Calculated properties

cubic Na2Cd3Te4 (P-43m) by PBE0 → calculated lowest direct band-gap energy E_dir 2.617 eV
rhombohedral BaPb3S2Se2 (R-3m), in the unit cell of SrPb3S2Se2 by GGA-PBEsol → calculated lowest direct band-gap energy E_dir 0.664 eV
orthorhombic Nb2O5 (Pbam), ε_biax = -1.5% in the (001) plane by HSE → calculated lowest direct band-gap energy E_dir 3.928 eV; vs lab value: unstrained Nb2O5 (orthorhombic, Pbam): band gap = 3.5 eV
LiScS2 (P3m1) by HSEsol → calculated lowest direct band-gap energy E_dir 2.497 eV
tetragonal ordered CdS0.5Se0.5 (P-4m2), ε_biax = +1.5% in the (001) plane by r²SCAN → calculated lowest direct band-gap energy E_dir 1.171 eV
rhombohedral TlBiSe2 (R-3m), ε_biax = +1% in the (0001) plane by revPBE → calculated lowest direct band-gap energy E_dir 0.397 eV
1T-SnSe2 (P-3m1), ε_biax = -1% in the (0001) plane by r²SCAN+rVV10 → calculated lowest direct band-gap energy E_dir 1.463 eV; vs lab value: unstrained SnSe2 (P-3m1): smallest direct gap = 1.62 eV (optical measurement)
trigonal Na2BaMgP2O8 (P-3), ε_biax = -2.25% in the (0001) plane by HSE06@PBE → calculated lowest direct band-gap energy E_dir 7.224 eV
GeSiO4 (P21), +1.5% uniaxial strain along [100] by GGA-PBEsol → calculated lowest direct band-gap energy E_dir 4.128 eV
monoclinic ordered InP0.25As0.75 (Cm) by HSE06+D3(BJ) → calculated lowest direct band-gap energy E_dir 0.385 eV
trigonal PbSi5C6 (P3m1) by HSE06@PBE → calculated lowest direct band-gap energy E_dir 1.737 eV
rhombohedral ordered AlP0.25As0.75 (R3m), in the unit cell of Ga4PAs3 by LAK → calculated lowest direct band-gap energy E_dir 2.951 eV
orthorhombic TiWO5 (Pmn21), in the unit cell of HfWO5 by GGA-PBE → calculated lowest direct band-gap energy E_dir 1.793 eV
hexagonal BiAlO3 (P63/mmc) by mBJ → calculated lowest direct band-gap energy E_dir 2.958 eV
hexagonal ordered Si0.5Sn0.5 (P63mc), ε_biax = +0.5% in the (0001) plane by GGA-PBE (remark: doubtful: the gap is so narrow that the bands may be crossed or inverted) → calculated lowest direct band-gap energy E_dir 0.041 eV
rhombohedral YVN2Br2 (R3m), 1 GPa by PBE+D3(BJ) → calculated lowest direct band-gap energy E_dir 1.207 eV